{"compound": "PbZn₂CdSe₂Te₂", "space_group": "Cm, no. 8", "method": "PBEsol", "polycrystalline transverse sound velocity [km/s]": 1.283, "Debye temperature (elastic) [K]": 143.5}
{"compound": "Ta₃ZrVN₅", "space_group": "P3m1, no. 156", "method": "LDA", "density of states N(E) averaged over approximately E_F ± 0.2 eV [states/eV per atom]": 0.244}
{"compound": "TiZr₂Se₃S₃", "space_group": "P1, no. 1", "system": "on the lattice of HfZr2Se3S3", "method": "MACE-MPA-0+D3(BJ) (machine-learned potential)", "remark": "without LO-TO splitting", "top zone-centre optical mode [cm⁻¹]": 300}
{"compound": "KLi₂Bi", "space_group": "Pmmn, no. 59", "method": "PBEsol", "polycrystalline transverse sound velocity [km/s]": 1.668, "Debye temperature (elastic) [K]": 180.5}
{"compound": "Rb₅NaSOTe", "space_group": "P4mm, no. 99", "method": "AM05", "theoretical energy gap [eV]": 1.2}
{"compound": "ZrAgAl₂", "space_group": "P4/mmm, no. 123", "system": "on the lattice of ZrCuAl2", "method": "PBEsol", "theoretical energy gap [eV]": 0.0}
{"compound": "NbNi2", "space_group": "Immm", "method": "GAM", "density of states N(E) averaged over approximately E_F ± 0.2 eV [states/eV per atom]": 0.795, "average band velocity magnitude at E_F [10⁵ m/s]": 3.289}
{"compound": "Cd₄Bi₆O₁₃", "space_group": "Amm2, no. 38", "system": "on the lattice of Ca4Bi6O13", "method": "r2SCAN", "mean distance to the closest neighbouring atom [Å]": 2.137, "mean distance between the cadmium site and the 7 closest atoms [Å]": 2.443}
{"compound": "Ag₂ZnPbSe₄", "space_group": "I-4, no. 82", "system": "on the lattice of Ag2ZnPbS4", "method": "HSE06", "theoretical energy gap [eV]": 0.4}
{"compound": "Ti₂NbN₃", "space_group": "I4/mmm, no. 139", "method": "PET-OMAD-S (machine-learned potential)", "B_0 [GPa]": 259}
{"compound": "ordered Ga₀.₄Al₀.₆P₀.₈As₀.₂", "space_group": "Imm2, no. 44", "system": "-1.2% biaxial strain in the (010) plane", "method": "SevenNet-0 (machine-learned potential)", "volume per atom [Å³ per atom]": 21}
{"compound": "TaW2Ti", "space_group": "Pm", "method": "EAM (force field)", "lowest optical-branch frequency at the BZ center (negative for an imaginary mode) [cm⁻¹]": 93.11}
{"compound": "CaPt₃B", "space_group": "P4mm, no. 99", "system": "on the lattice of LaPt3B", "method": "r2SCAN+D3(BJ)-ATM", "density of states N(E) averaged over approximately E_F ± 0.2 eV [states/eV per atom]": 0.343}
{"compound": "alpha-Sn", "space_group": "Fd-3m, no. 227", "method": "GFN1-xTB (tight binding)", "volume per atom [Å³ per atom]": 34, "expt.": "volume = 34.19 Å³/atom (diffraction)"}
{"compound": "Ti₂ZnGa", "space_group": "P4/mmm, no. 123", "method": "HSE06", "B_0 [GPa]": 120}
{"compound": "MgPb3SnTe5", "space_group": "R3m", "method": "LDA", "theoretical min. direct gap [eV]": 0.460}
{"compound": "Ga₂AlB₂N₅", "space_group": "Imm2, no. 44", "system": "at 2 GPa", "method": "rVV10", "theoretical energy gap [eV]": 3.0}
{"compound": "CoB", "space_group": "Pnma, no. 62", "system": "-1.5% biaxial strain in the (010) plane", "method": "HSEsol", "density of states N(E) averaged over approximately E_F ± 0.2 eV [states/eV per atom]": 0.035, "strain energy per atom [meV atom⁻¹]": 6.388, "mean in-plane stress σ_∥ (positive = tensile) [GPa]": -9.566}
{"compound": "Hf₂GaSb₃", "space_group": "P-4m2, no. 115", "system": "at 1.5 GPa", "method": "HISS", "remark": "without LO-TO splitting", "top zone-centre optical mode [cm⁻¹]": 207}
{"compound": "LaInSe₂", "space_group": "Pmn2₁, no. 31", "method": "AM05", "m_e* [m0]": 0.48}
{"compound": "Zr₄GaSi", "space_group": "I422, no. 97", "method": "HSE06", "density of states N(E) averaged over approximately E_F ± 0.2 eV [states/eV per atom]": 0.585, "shear modulus (VRH average) [GPa]": 82.86, "isotropic Young's modulus in the Voigt–Reuss–Hill (VRH) scheme [GPa]": 202.6, "elastic stiffness c11 [GPa]": 205.9, "elastic stiffness c12 [GPa]": 65.55, "elastic stiffness c13 [GPa]": 79.20}
{"compound": "stannite BeCu₂SnS₄", "method": "PBEsol", "ρ_calc [g/cm3]": 4.429, "mean distance to the closest neighbouring atom [Å]": 2.197, "cell parameter a [Å]": 5.204, "c lattice constant [Å]": 10.60, "mean distance between the tin site and the 4 closest atoms [Å]": 2.446}
{"compound": "Sc₂SnTe₄", "space_group": "Cmmm, no. 65", "method": "PBEsol", "ΔH_f [eV/atom]": -0.9}
{"compound": "ordered AgInSe₁.₅S₀.₅", "space_group": "Pm, no. 6", "method": "HSE06", "volume per atom [Å³ per atom]": 28}